Sn3O4 [P21/c], -1% uniaxial strain along [001] by LDA => strain energy per atom 0.484 meV/atom, axial stress under uniaxial loading (tensile positive) -0.906 GPa
rhombohedral SrHfF6 [R-3m] by PET-MAD-S 1.6+D3(BJ) (machine-learned potential) => cell volume per atom 13.9 A^3/atom [experiment: SrHfF6 (P21/c): volume = 15.94 Å³/atom (293 K, diffraction)]
rhombohedral MgPb2Ge2S5 [R3m], in the unit cell of MgPb2Sn2S5 by GW (G0W0 from PBEsol) => theoretical VBM–CBM gap 0.94 eV
tetragonal Ag2CdSe4 [I4_1/a], at 2 GPa by r2SCAN+rVV10 (remark: doubtful: the cell's symmetry or starting geometry may have kept it from a lower structure) => near-Fermi-level density of states (DOS, window half-width ≈ 0.4 eV) 0.318 states/eV per atom
tetragonal Cd4MgTe5 [I-4m2] by LDA => cell volume per atom 33.5 A^3/atom
monoclinic MgCdZn2SeS3 [Cm] by r2SCAN+D3(BJ)-ATM => cell volume per atom 22.2 A^3/atom
monoclinic Ta2O5 [C2/m], (100) plane strained biaxially by +2%, remaining dimensions unchanged by PBEsol => strain energy per atom 8.511 meV/atom, mean in-plane stress σ∥ (positive = tensile) 3.703 GPa
tetragonal In4GaSb5 [I-4] by r2SCAN+D3(BJ) => theoretical Eg (direct) 0.177 eV [experiment: Ga0.2In0.8Sb (alloy, F-43m): band gap = 0.23 eV (polycrystal, 300 K, electrical and optical)]
cubic Li2RhIn [F-43m] by PBEsol => cell volume per atom 15.1 A^3/atom
tetragonal Mg4CuAl [I422] by HSE06 => theoretical VBM–CBM gap 0.00 eV
AuAg2Zn [P4/mmm], on the lattice of AuCu2Zn by r²SCAN => average nearest-neighbor distance 2.663 Å, average nearest-neighbor distance at the 12-coordinate Ag site 2.675 Å
PbRuTeO6 [P312] by HSE06 => lattice constant a 5.234 Å, c-axis lattice parameter 5.417 Å, density ρ 6.873 g/cm3, average nearest-neighbor distance 2.010 Å, shortest Te–neighbor distance in the first coordination shell 1.933 Å, longest Te bond length in the first coordination shell 1.933 Å
tetragonal BaPtSi3 [I4mm] by SevenNet-0 (machine-learned potential) => E_form -0.64 eV atom⁻¹
Sr4La2AlInO2 [I4/mmm] by PBEsol => elastic constant C33 104.5 GPa, elastic constant C44 40.97 GPa, polycrystalline Poisson's ratio ν (Hill average) 0.219, longitudinal sound speed in the polycrystalline material 4.447 km/s, speed of sound (shear waves, polycrystal) 2.668 km/s, Debye temperature ΘD from the average sound velocity 296.4 K
BaSrB2O5 [P1] by SG4 => theoretical Eg (direct) 4.336 eV
monoclinic TeO2 [C2], at 1.5 GPa by r²SCAN (remark: doubtful: it relaxed to a cell whose proportions differ from the given one's by over 8%) => cell volume per atom 14.9 A^3/atom [experiment: TeO2 (P41212) at ambient pressure: volume = 14.66 Å³/atom (diffraction)]